First-principles data

Within BEEF-vdW, TlBiS2 in #166 is found to have a lattice parameter a of 4.188 Å and a lattice constant c of 22.645 Å. Experiment gives it a = 4.1, c = 21.9 Å (x-ray diffraction).
Within RPBE, Ca4Al6WO16 in #217 is found to have a formation energy from the elements of -2.81 eV atom⁻¹.
Within r2SCANh, B2 ZrIr is found to have a mean atomic volume of 17.8 Å^3/atom. Experiment gives ZrIr (Pm-3m) a volume of 18.26 Å³/atom (diffraction).
cubic perovskite CsCaCl3 in Pm-3m was studied in HSE, where its lattice parameter a equals 5.441 Å. Experimentally, it has a = 5.399 Å (cubic perovskite, 260 K, neutron powder diffraction).